MACE-MPA-0 (machine-learned potential) run on TiAgSn (space group P63/mmc) (remark: without LO-TO splitting) finished: highest-frequency Γ mode without LO–TO splitting = 187 cm-1
HISS+SOC run on Al3W (space group Pm-3m), same cell size and shape as TiAl3 (remark: without LO-TO splitting) finished: highest-frequency Γ mode without LO–TO splitting = 342 cm-1
HSE run on Ga3SiSr (space group I4mm) (remark: without LO-TO splitting) finished: highest-frequency Γ mode without LO–TO splitting = 329 cm-1
GGA-PBEsol run on Co2Fe3Pt (space group Cmmm) (remark: without LO-TO splitting) finished: highest-frequency Γ mode without LO–TO splitting = 284 cm-1
GGA-PBEsol run on wurtzite GaP, under biaxial strain of -1.5% in the (10-10) plane (remark: without LO-TO splitting) finished: highest-frequency Γ mode without LO–TO splitting = 380 cm-1 [experiment: unstrained GaP (zinc blende, F-43m): highest zone-centre phonon = 367 cm⁻¹ (Raman spectroscopy)]
DFT-LDA run on CoW (space group Pm-3m), same cell size and shape as CoFe (remark: doubtful: the cells may be in different spin or electronic states, so their differences needn't come from the stated change; without LO-TO splitting) finished: highest-frequency Γ mode without LO–TO splitting = 205 cm-1
DFT-LDA run on LiNaO (space group F-43m) (remark: without LO-TO splitting) finished: highest-frequency Γ mode without LO–TO splitting = 392 cm-1
GGA-PBEsol run on CrZnAl2 (space group I-4m2) (remark: without LO-TO splitting) finished: highest-frequency Γ mode without LO–TO splitting = 353 cm-1